Simulation summary

NbTe2Br6 (P-1, No. 2) was studied in r2SCAN+rVV10, where its atomic volume equals 33.9 Å³ per atom.
Within HSE06, GaAlPoTe4 (I-4, No. 82) is found to have a theoretical band gap of 1.98 eV.
ordered Ba1.5Sr0.5TiReO6 (P6_3/mmc, No. 194) was studied in r2SCAN, where its mass density equals 7.38 g/cm^3, its energy above the convex hull of competing phases equals 20 meV per atom and its atomization energy per atom equals 6.19 eV/atom.
La2Ni2Zn15 (R-3m, No. 166) was studied in r2SCAN, where its magnetic moment equals 0.00 μB/atom.
Sr2AlWO6 (I4/mmm, No. 139) was studied in r2SCAN+U, where its formation energy from the elements equals -3.04 eV/atom.
FeVO(PO4) (P-1) was studied in r2SCAN+U, where its magnetic moment equals 0.00 μB/atom.
Li2PbGeI6 (P-1, No. 2) was studied in r2SCAN, where its mass density equals 4.68 g/cm^3, its energy above the convex hull of competing phases equals 60 meV per atom and its atomization energy per atom equals 2.56 eV/atom.
Experiment gives UOSe (P4/nmm) a volume of 17.48 Å³/atom (113 K, diffraction). Within r2SCAN+rVV10, UOSe (P4/nmm, No. 129) is found to have an atomic volume of 17.8 Å³ per atom.
Within r2SCAN+rVV10, Ag2Hg3S4 (Pban, No. 50) is found to have a modulus of rigidity (G) of 7 GPa and a Young's modulus (Y) of 19 GPa.
Within r2SCAN, UTiO5 (C2/c, No. 15) is found to have a formation energy from the elements of -3.29 eV/atom.
MgMnSi (P4/nmm) was studied in r2SCAN, where its mass density equals 3.56 g/cm^3, its energy above the convex hull of competing phases equals 33 meV per atom, its atomization energy per atom equals 3.45 eV/atom and its DOS at EF equals 0.39 per eV per atom.
Within r2SCAN, CsAgCdH4 (F-43m, No. 216) is found to have a magnetic moment of 0.00 μB/atom.
Within r2SCANh, K2Mn2V9O17 (P1) is found to have an atomic volume of 12.1 Å³ per atom.
Y2GaGe2 (P4/mbm) was studied in r2SCAN, where its atomic volume equals 21.7 Å³ per atom.
CuSe2Cl (P2_1/c, No. 14) was studied in r2SCAN+rVV10, where its formation energy from the elements equals -0.38 eV/atom.
Within r2SCAN, Ba3(BO3)2 (R-3c, No. 167) is found to have an atomic volume of 16.1 Å³ per atom.
In the lab, FeAsO4 (P21/c) shows a density of 4.32 g/cm³ (monoclinic, single crystal, specific gravity). Within r2SCAN+U, monoclinic FeAsO4 (P21/c) is found to have a mass density of 4.30 g/cm^3 and an energy above the convex hull of competing phases of -31 meV per atom.
When SrF2 (Fm-3m) is measured, the formation enthalpy is -289 kcal/mol (298 K). cotunnite SrF2 was studied in r2SCAN0, where its formation energy from the elements equals -4.29 eV/atom.
ordered Na2.5Li0.5Bi (P4/nmm, No. 129) was studied in r2SCAN+rVV10, where its formation energy from the elements equals -0.51 eV/atom.
Within AFQMC on cohesion (with the RPA's size correction), TeO3 (R-3c) is found to have an AFQMC cohesive energy of 3.55 eV/atom and a relative correlation contribution to the cohesive energy of 70 %.
AlZrO2N (R3m, No. 160) was studied in r2SCAN, where its magnetic moment equals 0.00 μB/atom.
Within r2SCAN, Mo4FeNiB4 (P4/mnc, No. 128) is found to have a mass density of 8.66 g/cm^3, an energy above the convex hull of competing phases of 35 meV per atom, an atomization energy per atom of 6.10 eV/atom and a DOS at EF of 0.44 per eV per atom.
CeAl3C3 (P6_3/mmc, No. 194) (U: 5, valence: 3) was studied in r2SCAN+U, with Ce³⁺ and U = 5 eV, where its r2SCAN+U energy of the highest occupied 4f state equals -1.5 eV and its r2SCAN+U energy of the lowest unoccupied 4f state equals 3.9 eV.
Within r2SCAN+rVV10, Ag2AuSbS3 (Cc, No. 9) is found to have a formation energy from the elements of -0.19 eV/atom.